Calculated properties

Q: What does MACE-MPA-0 (machine-learned potential) give for Mn2FeZn in P4/mmm?
A: The mean atomic volume is 12.6 Å³ per atom.

Q: What does GGA-PBEsol give for tetragonal RhLa2Ca2 in P4/mmm?
A: The bulk modulus B is 37 GPa.

Q: What does MACE-MPA-0 (machine-learned potential) give for monoclinic Ca6Se3O2 in C2/m (remark: without LO-TO splitting)?
A: The top zone-centre optical mode is 251 1/cm.

Task: estimate the GGA-PBEsol result for monoclinic W10ScY in C2/m.
Answer: mean atomic volume 16.5 Å³ per atom

Q: What does HISS give for trigonal Ga5InN5Sb in P3m1?
A: The DOS near E_F (about ±0.4 eV) is 0.075 states/eV per atom.

Task: estimate the WC result for tetragonal Zn4HfY in P4/mmm.
Answer: DOS near E_F (about ±0.2 eV) 0.594 states/eV per atom

Q: What does r2SCAN meta-GGA give for tetragonal AlZr2 in I4/mcm?
A: The DOS near E_F (about ±0.2 eV) is 1.044 states/eV per atom.

Task: estimate the Hartree-Fock result for trigonal IrAgK2Cl6 in P-3m1.
Answer: wavenumber of the lowest-lying optical phonon at the Brillouin zone centre (negative if imaginary) -48.00 1/cm

Q: What does GGA-PBEsol give for orthorhombic Li3H2F in Immm?
A: The bulk modulus B is 46 GPa.

Task: estimate the PBEsol+DMFT result for orthorhombic Cu3CdRh2 in Cmmm (with the lattice vectors of Rh2CdZn3).
Answer: theoretical band gap E_g 0.00 eV

Q: What does r2SCAN+rVV10 give for monoclinic AlGaCaSe2S2 in P2_1?
A: The average electron effective mass is 0.48 m_0.

Task: estimate the HSE06 hybrid DFT result for orthorhombic Rh3V2 in Immm (pressure: 16 GPa).
Answer: mean atomic volume 12.6 Å³ per atom

Q: What does DD-RSH-CAM give for cubic Zn3MgTe4 in P-43m?
A: The theoretical band gap E_g is 2.71 eV.
Measurements on Zn3MgTe4 (alloy, F-43m) find a band gap of 2.4 eV (UV-vis-NIR transmittance).

Task: estimate the r2SCAN meta-GGA result for monoclinic Ga4SrO7 in C2/c (uniaxially strained by +1.5% along [010]).
Answer: wavenumber of the lowest-lying optical phonon at the Brillouin zone centre (negative if imaginary) 74.98 1/cm, mean high-frequency relative permittivity 3.110 and long-wavelength index of refraction (isotropic average) 1.764

Q: What does r2SCAN meta-GGA give for monoclinic AlZnNi3Ca in P2/m?
A: The theoretical band gap E_g is 0.00 eV.

Q: What does r2SCAN meta-GGA give for rhombohedral PbSrNa2Cl6 in R3?
A: The wavenumber of the lowest-lying optical phonon at the Brillouin zone centre (negative if imaginary) is 62.53 1/cm, the mean high-frequency relative permittivity is 2.853, the long-wavelength index of refraction (isotropic average) is 1.689 and the birefringence Δn (n_e − n_o) is -0.013.

Q: What does r2SCAN meta-GGA give for orthorhombic platinum manganese in Pmma (remark: not the ground state; doubtful)?
A: The mean atomic volume is 15.1 Å³ per atom.
In experiments on MnPt (P4/mmm), the volume is 14.66 Å³/atom (diffraction).

Q: What does r2SCAN+rVV10 give for tetragonal TiZrGe in I4/mmm (remark: doubtful: it includes the strain energy of another functional's geometry)?
A: The ΔE_f is -0.81 eV/atom.

Q: What does BEEF-vdW give for trigonal Mo3TiS6Te2 in P3m1?
A: The ΔE_f is -0.76 eV/atom.

Task: estimate the PET-MAD-S 1.6 (machine-learned potential) result for tetragonal Cd2SePo in I-42d.
Answer: G_H 12.39 GPa, isotropic Young's modulus in the Voigt–Reuss–Hill (VRH) scheme 33.75 GPa, elastic modulus C11 50.95 GPa, elastic modulus C12 35.48 GPa, elastic modulus C13 35.90 GPa and elastic modulus C33 49.88 GPa

Task: estimate the WC result for rhombohedral Zn3BeTe4 in R3m.
Answer: theoretical band gap E_g 1.44 eV

Q: What does r2SCAN+D3(BJ)-ATM give for monoclinic Bi3AsS3Te3 in Pm (with the lattice vectors of Bi3SbS3Te3)?
A: The theoretical band gap E_g is 0.48 eV.

Q: What does DFT-LDA give for trigonal GeSn2 in P3m1 (uniaxially strained by +4.5% along [0001])?
A: The DOS near E_F (about ±0.4 eV) is 0.166 states/eV per atom.

Task: estimate the r2SCAN+rVV10 result for orthorhombic PtCoRuW in Pmmm.
Answer: net magnetic moment μ 0.31 μB per atom

Task: estimate the r2SCAN meta-GGA result for orthorhombic GaZn2Hf in F222.
Answer: DOS near E_F (about ±0.4 eV) 0.615 states/eV per atom and highest zone-center phonon frequency of the computed cell 196.1 1/cm

Q: What does r2SCAN+D3(BJ) give for monoclinic Sn2ZrS2Se4 in C2/m?
A: The wavenumber of the lowest-lying optical phonon at the Brillouin zone centre (negative if imaginary) is 29.79 1/cm.

Q: What does GGA-PBEsol give for rhombohedral CoAuO2 in R-3m (remark: without LO-TO splitting)?
A: The top zone-centre optical mode is 638 1/cm.

Task: estimate the GGA-PBEsol result for Ruddlesden-Popper Ba2ZrO4 in I4/mmm (+2.25% shear strain between [110] and [001]).
Answer: wavenumber of the lowest-lying optical phonon at the Brillouin zone centre (negative if imaginary) 77.98 1/cm

Q: What does HSEsol give for CdZnSnSe4 in I-4 (+1% biaxial strain in the (001) plane)?
A: The theoretical band gap E_g is 1.67 eV.

Task: estimate the DFT-LDA result for trigonal MgCa2Se3 in P-3m1.
Answer: wavenumber of the lowest-lying optical phonon at the Brillouin zone centre (negative if imaginary) 96.52 1/cm

Task: estimate the HSE12s result for trigonal RhAgRb2H6 in P-3m1 (biaxial ε_∥ = -3%, (0001) plane).
Answer: theoretical band gap E_g 3.47 eV

Q: What does r2SCAN meta-GGA give for tetragonal AgNaBeSiSe4 in I-4 (uniaxially strained by -1.6% along [110])?
A: The mean atomic volume is 22.9 Å³ per atom.